kyawthuite (BiSbO4) (space group C2/c) was studied in r²SCAN0 (remark: the highest of several in any direction), where its LO phonon frequency at Γ equals 808 1/cm. herzenbergite (tin monosulfide) was studied in vdW-DF2, where its a-axis length equals 12.113 angstrom, its lattice constant b equals 4.129 angstrom and its unit-cell parameter c equals 4.741 angstrom. In experiments on SnS (Pnma), a = 3.98, b = 4.33, c = 11.18 Å (orthorhombic layered, on the paper's own axes). V<sub>2</sub>NaO<sub>4</sub> (space group C2/c) was studied in LAK, where its mean atomic volume equals 11.8 A^3/atom. Experiment gives it a volume of 11.58 Å³/atom (293 K, diffraction). cesium tin(IV) iodide (space group Fm-3m) was studied in rVV10 (remark: the same as without the splitting, since it is a metal in rVV10), where its highest Γ-point phonon frequency including LO-TO splitting equals 144 1/cm. B1 lanthanum antimonide (geometry from r2SCAN plus rVV10 nonlocal correlation) was studied in PBEsol-1/2, where its calculated band gap E<sub>g</sub> equals 0.68 eV. Experimentally, it has a band gap of 0 eV (NaCl type, a metal, no gap). Within hybrid DFT (HSE06), cubic cesium silver bismuth chloride is found to have a mean atomic volume of 32.6 A^3/atom. In the lab, it shows a volume of 31.43 Å³/atom (293 K, diffraction). pyrite-type nickel diselenide was studied in OFR2, where its mean atomic volume equals 16.8 A^3/atom. Measurements on it find a volume of 17.65 Å³/atom (diffraction). Within revPBE, EuKGeS<sub>4</sub> (space group P2<sub>1</sub>) (remark: the same as without the splitting, since it is a metal in revPBE) is found to have a highest Γ-point phonon frequency including LO-TO splitting of 380 1/cm.